Simulation summary

Compound	Symmetry	Case	Theory	Remark	Result	expt.
Ga4PN3	#215	+1% biaxial strain in the (111) plane	GFN1-xTB (tight binding)	-	strain energy per atom 1.643 meV per atom; mean biaxial stress (tension positive) 1.729 GPa	-
Sc2Ge2Se5	-	nanosheet, +1% biaxial strain in its plane	LDA	-	electron effective mass m* 0.16 m_0	-
ZnAs (zinc arsenide)	#61	+1.2% uniaxial strain along [010]	PBE	-	longest As bond length in the first coordination shell 2.708 Å; mean transverse strain ε_trans -0.310 %	-
Pb3HgSe4	R-3m	-	r2SCAN	-	electron effective mass m* 0.21 m_0	-
Hf5S2Se8	#164	P-3m1 order with 20% unlike pairs	PET-MAD-S 1.6+D3(BJ) (machine-learned potential)	-	energy difference ΔE with respect to the P3m1 ordered configuration 0.165 meV per atom	-
MgO (magnesium oxide)	#136	on the lattice of ZnO	HSE06	-	computed band gap 5.1 eV	unstrained MgO (phase not stated): band gap = 7.8 eV (bulk value, approximate)
VPtNi	Imm2	-	PET-OMat-S (machine-learned potential)	-	enthalpy of formation -0.4 eV atom⁻¹	-
W3S4Se2	-	sheet, +3% uniaxial strain along a shortest lattice vector, other dimensions held	PBE	doubtful	electron affinity 3.5 eV	-
Fe7Pt8Mn intermetallic	#65	-	SevenNet-0 (machine-learned potential)	-	arithmetic mean of the Voigt and Reuss shear moduli 47.44 GPa; Young's modulus (Voigt–Reuss–Hill average) 129.2 GPa; Poisson's ratio (Hill) 0.362; longitudinal wave velocity of the polycrystalline aggregate 3.843 km s⁻¹; S-wave velocity of the polycrystalline material 1.788 km s⁻¹; Θ_D (elastic) 248.5 K	-
CaVAsO6	Cm	-0.5% biaxial strain in the (001) plane	PBEsol	-	volume 14 A^3/atom	-
LiI	I4/mmm	-	rev-vdW-DF2	-	computed band gap 3.8 eV	LiI (rock salt, Fm-3m): band gap = 6.1 eV (mostly low-temperature values)
CdMg3S2Se2	#35	-0.75% biaxial strain in the (001) plane	HSE06@PBE	-	computed direct gap E_g,dir 3.123 eV	-
ScFe4Ag2In2	P63/mmc	-	PBE	-	magnetization M 0.0 Bohr magnetons per atom	-
HfNbZrTiO8	#82	+3.6% biaxial strain in the (001) plane	SevenNet-l3i5 (machine-learned potential)	-	volume 12 A^3/atom	-
Cd4Zn4S3Te5	#156	-	MACE-MPA-0 (machine-learned potential)	-	compression modulus 41 GPa	-
Cs2PbPBr	#65	-	r2SCAN	-	mass per unit volume 4.449 g cm⁻³; average nearest-neighbor distance ⟨d_NN⟩ 3.117 Å; unit cell dimension a 6.872 Å; unit-cell edge length b 11.72 Å; lattice parameter c 5.411 Å; Cs-site bond length averaged over the 8 nearest neighbours 3.802 Å	-
FePdCo2 intermetallic	#139	-1.2% biaxial strain in the (001) plane	LDA	-	magnetization M 1.6 Bohr magnetons per atom	-
HfZrW2Mo2 intermetallic	#44	+0.75% biaxial strain in the (001) plane	PBEsol	-	volume 18 A^3/atom	-
Ba3SnTi2O9	P4/mmm	-	PBEsol+U	-	electron effective mass m* 0.50 m_0	-
WN	P63mc	+4.5% shear strain between [0001] and [1-100]	SCAN	-	near-Fermi-level density of states (DOS, window half-width ≈ 0.2 eV) 0.640 states/eV per atom; average v_F 4.047 10⁵ m/s; strain energy per atom 4.439 meV per atom; τ_shear 2.730 GPa	-
Ru2Ge (ruthenium germanide)	#194	at 4.5 GPa	r2SCAN	-	volume 14 A^3/atom	-
NaYIr5Cu5 intermetallic	#35	-	PBEsol	-	volume 15 A^3/atom	-
FePb2TaO6 (iron lead tantalum oxide)	#225	-2% uniaxial strain along [001]	PBE	not the ground state	volume 12 A^3/atom	-
InB5N4P2	#38	at 4.5 GPa	PBE+D3(BJ)	-	volume 11 A^3/atom	-
RbVI2O8	P-1	-	r2SCAN	-	maximum local spin moment 0.000 Bohr magnetons	-
Mg4LaNi intermetallic	#189	-	PBE	-	enthalpy of formation -0.1 eV atom⁻¹	-
hcp Ag	-	-	r2SCAN	-	lowest zone-center optical phonon frequency (negative if imaginary) 68.93 1/cm	-
YAl3O6	C2/m	-	PBEsol	-	computed direct gap E_g,dir 4.338 eV	-
ZrSiO4	#141	-	PET-OMAD-S+D3(BJ) (machine-learned potential)	-	volume 11 A^3/atom	volume = 10.91 Å³/atom (diffraction)
ZnGeN2	#166	-	LDA	-	computed direct gap E_g,dir 0.953 eV	ZnGeN2 (beta-NaFeO2-type orthorhombic, Pna21): band gap = 3.4 eV (powder, UV-vis diffuse reflectance)
TaW intermetallic	#65	-	PBEsol	-	lowest zone-center optical phonon frequency (negative if imaginary) 141.7 1/cm	-
V4SSeTe6	#156	-	PBEsol	-	near-Fermi-level density of states (DOS, window half-width ≈ 0.4 eV) 0.579 states/eV per atom; electron spin polarization in an energy window around E_F -17.01 %; maximum local spin moment 1.228 Bohr magnetons	-